1. Ra2Cu2AmNbO8 (space group P4/mmm, no. 123): r2SCAN+U net moment 0.0 μB per atom
2. ScTi2Ru3 (space group P4/mmm): r²SCAN field gradient Vzz (Sc) -0.28 ×10²¹ V/m², field gradient's asymmetry (Sc) 0.00, quadrupole coupling size (Sc) 1.50 MHz, highest NQR line (Sc) 0.321 MHz, field gradient Vzz (Ti) -0.06 ×10²¹ V/m², field gradient's asymmetry (Ti) 0.00
3. Cu10Zn2Sb4S13 (space group I-42m, no. 121): r²SCAN mean Bader basin volume (Cu) 14.0 Å³, mean Bader basin volume (Zn) 14.2 Å³, mean Bader basin volume (Sb) 24.0 Å³, mean Bader basin volume (S) 22.6 Å³
4. Mn(BF4)2 (space group Pnma, no. 62): r2SCAN+U electron density of states mass 17 m_e, effective density of conduction states at 300 K 1.8e+21 per cm³, distance to the next conduction band of its spin 0.00 eV, hole mass 17 m_e, hole density of states mass 18 m_e, effective density of valence states at 300 K 1.9e+21 per cm³
5. YScMo2C3 (space group Cm, no. 8): r²SCAN states at the Fermi level 0.32 per eV per atom
6. V2Ga (space group Cmcm, no. 63): r²SCAN bulk modulus 143 GPa
7. C15H16INO3 (space group P2_1, no. 4): r2SCAN+rVV10 electrons per atom (filled shells, C 2p) 2.8, band centre from the valence band top (filled shells, C 2p) -4.47 eV, electrons per atom (filled shells, H 1s) 0.7, band centre from the valence band top (filled shells, H 1s) -5.00 eV, electrons per atom (filled shells, O 2p) 4.5, band centre from the valence band top (filled shells, O 2p) -3.51 eV
8. SrCuIn (space group C2/m): r²SCAN mean Bader charge (Sr) 1.33 e, mean Bader charge (Cu) -0.75 e, mean Bader charge (In) -0.57 e
9. HfSe4Br2Cl4 (space group P-1, no. 2): r2SCAN+rVV10 hole mass (at 18° from [1−1−1]) 1.8 m_e, hole mass (at 15° from the normal to the ab plane) 4.3 m_e, hole mass (at 15° from a) 19 m_e
10. Bi2OSe2 (space group Ibam, no. 72): r²SCAN mean Bader basin volume (Bi) 22.6 Å³, mean Bader basin volume (O) 13.0 Å³, mean Bader basin volume (Se) 31.5 Å³
11. Ba5Sb (space group C2/m, no. 12): r²SCAN energy of formation -0.5 eV per atom
12. Pr2Ti2O5S2 (space group I4/mmm, no. 139): r2SCAN shifted to the HSE06 gap (remark: 4f levels left out) computed onset above band gap 0.77 eV, onset of direct absorption at 10 per μm 3.77 eV, direct absorption at 589 nm 0.0069 per μm, efficiency of an ideal solar cell 0.5 μm thick by direct absorption 5.1 %
13. SrMn2C2 (space group I4/mmm, no. 139): r²SCAN colour CIELAB (L*) 67, colour CIELAB (a*) 3, colour CIELAB (b*) 12, colour CIELAB (C*) 12
14. YRh2PdGa4 (space group R-3m, no. 166): r²SCAN electrons per atom (filled shells, Ga 4s) 1.1, band centre from the Fermi level (filled shells, Ga 4s) -7.19 eV, electrons per atom (filled shells, Ga 4p) 2.1, band centre from the Fermi level (filled shells, Ga 4p) -3.75 eV
15. Tl2CuCo3F12 (space group P1, no. 1): HSE06 computed least direct gap 1.85 eV, computed band gap with spin-orbit coupling 1.84 eV
16. K2U2MoO10 (space group P2_1/c, no. 14): r²SCAN volume 17 Å³ per atom [measured: volume 17.03 Å³/atom (diffraction)]